Calculated properties

Experiment gives HgS (P3221) a volume of 23.55 Å³/atom (diffraction). According to PET-OMat-S (machine-learned potential), HgS [P3_221, #154] has a volume per atom of 27.8 Å³/atom.